Simulation summary

hybrid DFT (HSE06) run on Hf2ZrS4Se2, neutral Hf vacancy (site 2 of 2) in a sheet, 36-atom cell (remark: doubtful) finished: E_vac − E_CBM = 6.7 eV
BEEF-vdW run on Y3AuZn2 (P-3m1) finished: electronic density of states near the Fermi level (within about 0.4 eV) = 0.874 states/eV per atom
BEEF-vdW run on tetragonal W2Ir9Pd intermetallic (P4/mmm) finished: electronic density of states near the Fermi level (within about 0.4 eV) = 0.721 states/eV per atom
hybrid DFT (HSE06) run on MgIn3Sn2 (Cmmm), (010) surface, 14.3 Å film finished: calculated VBM–CBM gap = 0.0 eV
hybrid DFT (HSE06) run on orthorhombic BaAl2Se2Te2 (Cccm), neutral Se monovacancy (V_{Se}), 28-atom cell, μi = μi(pure element) finished: formation energy E_f = 3.4 eV
DFT (r2SCAN) run on monoclinic FeP (iron phosphide) (C2/m) finished: bulk modulus B = 213 GPa [measured: FeP (MnP-type orthorhombic, Pnma): bulk modulus = 205 GPa (high-pressure diffraction)]
hybrid DFT (HSE06) run on tetragonal Ca4GeTeSe4 (I4/m) finished: V/N = 27 Å^3/atom
DFT (LDA) run on tetragonal InGaS2 (indium gallium sulfide) (I4/mcm) finished: electronic density of states near the Fermi level (within about 0.4 eV) = 0.123 states/eV per atom
PBEsol+DMFT run on cubic perovskite SrFeO3, Sc dopant on a Sr site (Sc_{Sr}), 1/7 substitution finished: max. long-lived d moment (PM state) = 3.786 μB, largest unscreened (instantaneous) d-shell local moment = 3.941 μB
PET-OMat-S (machine-learned potential) run on hexagonal Ti3Pt2NiAl3 intermetallic (P-62m) finished: Voigt–Reuss–Hill shear modulus = 61.33 GPa, isotropic Young's modulus in the Voigt–Reuss–Hill (VRH) scheme = 161.4 GPa, elastic tensor component C11 = 237.7 GPa, elastic tensor component C12 = 104.7 GPa, elastic tensor component C13 = 126.9 GPa, elastic tensor component C33 = 153.2 GPa
DFT (r2SCAN) run on tetragonal YB4 (yttrium boride) (P4/mbm), Lu dopant on an Y site (Lu_{Y}), 1/8 substitution finished: energy of substitution = 0.3 eV
optB88-vdW run on triclinic CaAu10Ag2 intermetallic (P-1), Zn dopant on an Ag site (Zn_{Ag}), 1/4 substitution (remark: doubtful: it includes the strain energy of another functional's geometry) finished: energy of substitution = -0.6 eV
DFT (r2SCAN) run on tetragonal Ti2Al3 intermetallic (P4/m), (110) face, 13.3 Å thick film finished: WF = 3.8 eV
PET-MAD-S 1.6 (machine-learned potential) run on tetragonal NbWMo3 intermetallic (I4mm), (100) face, 9.5 Å thick film finished: surface formation energy = 3.4 J/m²
BLYP run on TiRh3In2 (Cmmm) finished: electronic density of states near the Fermi level (within about 0.4 eV) = 0.522 states/eV per atom
DFT (PBEsol) run on akimotoite (MgSiO3) (R-3), Y dopant on a Mg site (Y_{Mg}), 1/8 substitution (remark: doubtful) finished: cell spin magnetic moment = 0.481 μB, largest atomic spin magnetic moment = 0.163 μB
BEEF-vdW run on Fe2Ge (iron germanide), slab cut parallel to the (110) plane, approximately 11 Å thick finished: net spin moment = 1.5 Bohr magnetons per atom
r²SCAN+rVV10 run on monoclinic CsRbTl2I4 (cesium rubidium thallium iodide) (P2/m), neutral Tl monovacancy (V_{Tl}) (site 2 of 2), 32-atom cell, μi = μi(pure element) finished: formation energy E_f = 2.4 eV
hybrid DFT (HSE06) run on Ti2NbVO8 (Imm2) finished: calculated VBM–CBM gap = 2.0 eV
DFT (PBEsol) run on GeO, Al substituting for Ge in a sheet, 25% Al finished: cell spin magnetic moment = 1 μB, largest atomic spin magnetic moment = 0.089 μB
DFT (LDA) run on orthorhombic Pb7HgTe8 (lead mercury telluride) (Pmmm), Al dopant on a Pb site (Al_{Pb}) (site 2 of 4), 1/14 substitution finished: calculated ε(lowest unoccupied) − ε(highest occupied) = 0.000 eV
r²SCAN+SOC run on cubic Ti3Ge (titanium germanide) (Pm-3n) finished: electronic density of states near the Fermi level (within about 0.4 eV) = 1.333 states/eV per atom
DFT (PBEsol) run on tetragonal CrAu8 intermetallic (I4/mmm) finished: V/N = 17 Å^3/atom
N12-SX run on hexagonal FrPbCO3F (P-6m2), (11-20) face, 5.4 Å thick film finished: calculated smallest direct gap = 5.057 eV
PET-MAD-S 1.6 (machine-learned potential) run on monoclinic Ga3N2P (C2) finished: V/N = 14 Å^3/atom
hybrid DFT (HSE06) run on orthorhombic Li3ClI2 (Imm2), Br dopant on an I site (Br_{I}), 1/10 substitution finished: energy of substitution = -0.6 eV
DFT (PBEsol) run on SrNiF4 (strontium nickel fluoride), slab cut parallel to the (010) plane, ~7 Å thick, indexed on the ordered crystal's axes, outermost F replaced by Br finished: largest atomic spin magnetic moment = 1.590 μB
r²SCAN+rVV10 run on NbAsSe5, two-dimensional (2D) nanosheet finished: electronic density of states near the Fermi level (within about 0.4 eV) = 0.331 states/eV per atom
PET-OMAD-S+D3(BJ) (machine-learned potential) run on monoclinic InGa3Te10 (indium gallium telluride) (Cm) finished: bulk modulus B = 31 GPa
PET-OMat-S (machine-learned potential) run on orthorhombic RuCoCu4Au3 intermetallic (Imm2) (remark: doubtful: the cell and its end members may not have kept one structure) finished: energy relative to the composition-weighted average of RuCu4Au4 and RuCo4Cu4 in their I4/mmm forms = 27.71 meV/atom
hybrid DFT (HSE06) run on cubic K2ZrTaO6 (potassium zirconium tantalum oxide) (Fm-3m), neutral Zr monovacancy (V_{Zr}), 40 atoms/cell finished: electronic density of states near the Fermi level (within about 0.4 eV) = 0.593 states/eV per atom
DFT (PBEsol) run on tetragonal Ba2Ta5O9 (barium tantalum oxide) (P4/mmm), neutral Ta monovacancy (V_{Ta}) (6-fold site), 32 atoms/cell finished: electronic density of states near the Fermi level (within about 0.4 eV) = 0.149 states/eV per atom